Calculated properties

We ran r2SCAN+rVV10 on BiNd<sub>2</sub> [I4/mmm] and found that its ρ is 8.66 g/cm³, its ΔE vs. competing phases is -4 meV per atom and its electronic DOS g(E<sub>F</sub>) is 0.80 per eV per atom.
We ran r2SCAN+rVV10, with faces that a learned potential relaxed and DFT didn't on GaInAg<sub>2</sub>Te<sub>2</sub>Se<sub>2</sub> [C2] and found that its E<sub>form</sub> of a 5 nm particle from MLFF-relaxed slabs not re-relaxed in DFT is -0.295 eV/atom.
We ran r²SCAN on clinopyroxene zinc metasilicate [C2/c] and found that its cell volume per atom is 11 Å³/atom. Experiment gives it a volume of 11.05 Å³/atom (diffraction).
We ran r2SCAN+D4 on Ge4As2Te7 [R-3m] and found that its magnetic moment per atom is 0.0 μ_B/atom.
When the tetragonal Al2BiAs(110) surface [I-42d] is calculated with r2SCAN+rVV10, the ionisation energy is 5.0 eV.
When the (001) surface of Tl5Pb [Cmmm] is calculated with r²SCAN, the electron work function is 3.7 eV.
When barium trisulfide (BaS<sub>3</sub>) [P-42<sub>1</sub>m] is calculated with r²SCAN, the bulk modulus is 38 GPa.
We ran r²SCAN on Nb<sub>3</sub>TiC<sub>4</sub> [Cmmm] and found that its ρ is 7.08 g/cm³, its ΔE vs. competing phases is 2 meV per atom, its cohesive energy per atom is 7.54 eV/atom and its electronic DOS g(E<sub>F</sub>) is 0.36 per eV per atom.
We ran r2SCAN+U+rVV10 on CaMn(C<sub>3</sub>H<sub>2</sub>O<sub>4</sub>)<sub>2</sub>·4H<sub>2</sub>O [C2/c] and found that its ρ is 2.11 g/cm³ and its ΔE vs. competing phases is 71 meV per atom.
When InZn<sub>2</sub>AgS<sub>4</sub> [I-42m] is calculated with HSE06, the calculated min. direct gap is 2.18 eV, the bandgap calculated with spin–orbit coupling (SOC) is 2.17 eV, the ρ is 4.50 g/cm³ and the ΔE vs. competing phases is 17 meV per atom. When Ag0.5In0.5ZnS2 (alloy) is measured, the optical gap is 1.95 eV (solid solution of ZnS and AgInS2).
When TlSe-type thallium indium telluride is calculated with r²SCAN, the enthalpy of formation is -0.5 eV/atom.
When Al<sub>7</sub>Ag<sub>8</sub>BO<sub>16</sub> [P-3m1] is calculated with HSE06, the enthalpy of formation is -1.8 eV/atom.
We ran revTPSS on Al<sub>19</sub>Co<sub>6</sub> [C2/m] and found that its enthalpy of formation is -0.4 eV/atom.
When D0a Ni<sub>3</sub>Mo is calculated with r²SCAN, the ρ is 9.80 g/cm³, the ΔE vs. competing phases is -16 meV per atom, the cohesive energy per atom is 4.93 eV/atom and the electronic DOS g(E<sub>F</sub>) is 0.76 per eV per atom.
When calcium molybdenum oxide (CaMoO<sub>4</sub>) [I4<sub>1</sub>/amd] is calculated with r²SCAN, the ρ is 3.72 g/cm³, the ΔE vs. competing phases is 43 meV per atom and the cohesive energy per atom is 5.89 eV/atom. In experiments on CaMoO4 (powellite, I41/a), the density is 4.34 g/cm³.
When Sc9In3N2 [P-3m1] is calculated with r2SCAN+rVV10, the bulk modulus is 93 GPa.
We ran HSE06 on Bi<sub>12</sub>GeO<sub>20</sub> [I23] and found that its calculated min. direct gap is 3.93 eV.
When RhCa<sub>5</sub> [Pnma] is calculated with r²SCAN, the cell volume per atom is 34 Å³/atom.
We ran r²SCAN on Ba<sub>3</sub>Ge<sub>5</sub> [Cmcm] and found that its bulk modulus is 39 GPa.
We ran r²SCAN on the (331) facet of AlRu<sub>16</sub>Si<sub>15</sub> [Fm-3m] and found that its γ<sub>surf</sub> is 2.1 J/m2.
When In<sub>3</sub>Cu [P2<sub>1</sub>/m] is calculated with r²SCAN, the magnetic moment per atom is 0.0 μ_B/atom.
When ZnPt<sub>2</sub>Sr<sub>3</sub> [Pnma] is calculated with PBEsol, the enthalpy of formation is -0.6 eV/atom.
We ran r²SCAN on TiTaN2 [P4/mmm] (face: (1 0 3)) and found that its area fraction of {103} facets in the Wulff shape is 0.0 %.
When lithium scandium oxide (LiScO<sub>2</sub>) [I4<sub>1</sub>/amd] is calculated with r²SCAN, the ρ is 3.44 g/cm³, the ΔE vs. competing phases is -68 meV per atom and the cohesive energy per atom is 6.06 eV/atom.